DFT results

We ran SevenNet-l3i5 (machine-learned potential) on ordered Ca0.5Sr0.5SnSe3 (Fm-3m) and found that its formation energy from the elements is -0.61 eV/atom. When Al1 B5 N6 (P3m1) is calculated with DFT (PBEsol), the formation energy from the elements is -1.13 eV/atom. We ran DFT (PBE) on Pb3 Te7 Zr2 (I4/mmm) (remark: doubtful: it includes the strain energy of another functional's geometry) and found that its formation energy from the elements is -0.32 eV/atom. We ran r²SCAN+rVV10 on 2H-WSe2 (P63/mmc) and found that its formation energy from the elements is -0.61 eV/atom. Experimentally, it has a formation enthalpy of -190 kJ/mol (at 298 K). When Cs2 O12 Sr1 V4 (P4/mmm) is calculated with DFT (PBEsol), the formation energy from the elements is -2.56 eV/atom. We ran DFT (PBEsol) on ordered Ga0.25In0.75P (Cm) and found that its formation energy from the elements is -0.24 eV/atom. We ran PET-OMat-S (machine-learned potential) on Ir7 Ni1 (C2/m) and found that its formation energy from the elements is 0.02 eV/atom. When Hg1 In1 Pt1 (P3m1) (P3m1 ordering, 67% unlike pairs) is calculated with LAK (remark: doubtful: it includes the strain energy of another functional's geometry), the formation energy from the elements is -0.15 eV/atom. We ran SevenNet-l3i5 (machine-learned potential) on La1 Na1 O6 Ru2 (Fm-3m) and found that its formation energy from the elements is -1.60 eV/atom. When Si5 W1 Zr4 (R-3m) is calculated with DFT (PBEsol), the formation energy from the elements is -0.51 eV/atom. We ran WC on ordered TiNiGe0.5Si1.5 (Pm) (remark: doubtful: it includes the strain energy of another functional's geometry) and found that its formation energy from the elements is -0.46 eV/atom. When C1 N2 V6 (P312) is calculated with DFT (r2SCAN) (remark: doubtful: it includes the strain energy of another functional's geometry), the formation energy from the elements is -0.94 eV/atom.